First-principles data

At the HSE03 level, SnSiO$_{4}$ [#3] shows a computed band gap of 4.12 eV.
At the PBE+D3(BJ) level, Zr$_{2}$S$_{3}$Se [#156] (remark: doubtful) shows a lattice parameter c of 12.09 Å.
According to MACE-MPA-0 (machine-learned potential), HfSnS$_{4}$ [#123] (P = 1 GPa) has a volume per atom of 20.8 Å^3/atom.
At the HSE06@PBE level, SnGeSi$_{8}$C$_{10}$ [#6] ([001]–[010] shear strain: +5.4%) shows a computed band gap of 1.81 eV.
At the SevenNet-0 (machine-learned potential) level, B20 RuGe [P213] shows a volume per atom of 14.7 Å^3/atom.
At the GGA-PBE level, RbSbO$_{2}$ [#15] (remark: doubtful: it includes the strain energy of another functional's geometry) shows a formation energy per atom of -1.49 eV per atom.
At the PW91 level, cinnabar-type HgTe (P = 3 GPa) shows a lowest q = 0 optical phonon frequency ν$_{opt}$ (minus sign if imaginary) of 34.70 cm-1.
At the r²SCAN level, In$_{6}$N$_{5}$P [#156] shows a N(E) within ~0.4 eV of E$_{F}$ of 0.059 states/eV per atom.
According to PBE+D3(BJ), Nb$_{3}$SnS$_{8}$ [#44] has a ρ of 4.591 g cm⁻³, a mean nearest-neighbour distance of 2.485 Å, a lattice parameter a of 3.388 Å, a lattice constant b of 23.79 Å, a lattice parameter c of 5.869 Å and an average of the 6 shortest interatomic distances from the Nb site of 2.481 Å.
According to GGA-PBE, SnGe$_{2}$SiO$_{8}$ [#143] has an electron effective mass of 0.52 m_e.
According to GGA-PBEsol, MgAl$_{2}$HfO$_{6}$ [#164] has a formation energy per atom of -2.97 eV per atom.
At the r²SCAN level, ScAl$_{2}$GaO$_{6}$ [#146] ([1$\bar{1}$00]–[0001] shear strain: +1.12%) shows a mean nearest-neighbour distance of 1.897 Å, a smallest first-neighbour distance of aluminum of 1.856 Å and a longest Al–neighbour distance in the first coordination sphere of 1.991 Å.
According to GGA-PBE, α-NaS has a volume per atom of 22.9 Å^3/atom. Experiment gives NaS (R-3m) a volume of 26.23 Å³/atom (diffraction).
At the GGA-PBEsol level, In$_{2}$AlAs$_{2}$Sb [#44] ((010)-plane biaxial strain: +2.4%, cell clamped out of plane) shows a computed band gap of 0.00 eV.
According to TPSS, RuIr$_{2}$Co [#12] has a net magnetization of 0.35 μ_B/atom.
At the PET-OMat-S (machine-learned potential) level, Cu$_{3}$Se$_{2}$Te [#156] ((0001) biaxial strain, ε = +3%) shows a strain energy of 13.24 meV atom⁻¹ and a mean biaxial stress (tension positive) of 3.256 GPa.
At the GGA-PBEsol level, CoAg$_{2}$Cu [#40] (uniaxial [010] strain of -1%) shows a volume per atom of 13.9 Å^3/atom.
At the GGA-PBEsol level, LiNiOS [R3m] (at 16 GPa) shows a N(E) within ~0.2 eV of E$_{F}$ of 0.479 states/eV per atom and a ⟨v$_{F}$⟩ of 3.115 10⁵ m/s.
According to GGA-PBEsol, HfTaTi$_{2}$Si$_{4}$ [#25] has a N(E) within ~0.2 eV of E$_{F}$ of 0.545 states/eV per atom.
At the GGA-PBE level, Ba2ZrTiO6 [P4/mmm] shows a volume per atom of 14.1 Å^3/atom.
According to GGA-PBEsol, InAlN$_{2}$ [#156] (uniaxial [0001] strain of -1.5%) (remark: doubtful) has a static dielectric constant κ of 10.8.
According to GGA-PBEsol, Fe4SbAs [P4mm] has a computed band gap of 0.00 eV.
At the PET-OMat-S (machine-learned potential) level, Mo2GaC MAX phase [P63/mmc] (+1.5% biaxial strain in the (0001) plane) shows a volume per atom of 13.7 Å^3/atom.
At the GGA-PBE level, InGaAsSb [#160] shows a volume per atom of 29.9 Å^3/atom.
At the PET-OMat-S+D3(BJ) (machine-learned potential) level, TiSn$_{3}$S$_{3}$Se$_{5}$ [#6] (remark: without LO-TO splitting) shows a highest phonon wavenumber at q = 0 (without LO–TO splitting) of 315 cm-1.
According to r²SCAN, AuCu$_{3}$Sn$_{4}$ [#5] ((001) biaxial strain, ε = +0.5%) has a longest Au–neighbour distance in the first coordination sphere of 2.822 Å and a (001) out-of-plane strain of -0.488 %.
According to GGA-PBEsol, Cu2CoMnO4 [I-4m2] (+0.5% biaxial strain in the (001) plane) has a largest local magnetic moment (spin contribution) of 3.578 μ_B, a strain energy of 0.397 meV atom⁻¹ and a mean biaxial stress (tension positive) of 1.506 GPa.
At the DFT-LDA level, InB$_{4}$N$_{4}$P [#160] shows a volume per atom of 8.4 Å^3/atom.
According to r²SCAN, LaIrSi$_{3}$ [#107] has a volume per atom of 18.1 Å^3/atom. When it is measured, the volume is 17.99 Å³/atom (diffraction).
At the GGA-PBEsol level, Ru$_{4}$C$_{3}$Si [#146] shows a formation energy per atom of 0.40 eV per atom.
At the GGA-PBE level, cubic BaSnO$_{3}$ (uniaxial [110] strain of +1.5%) shows a computed band gap of 0.81 eV. Experiment gives unstrained BaSnO3 (cubic perovskite, Pm-3m) a band gap of 2.95 eV (single crystal, optical transmission).
At the CHGNet 0.3.0 (machine-learned potential) level, CaB$_{2}$SnO$_{6}$ [#148] ((10$\bar{1}$0)-plane biaxial strain: -1.5%, cell clamped out of plane) shows a strain energy of 3.735 meV atom⁻¹ and a mean biaxial stress (tension positive) of -3.684 GPa.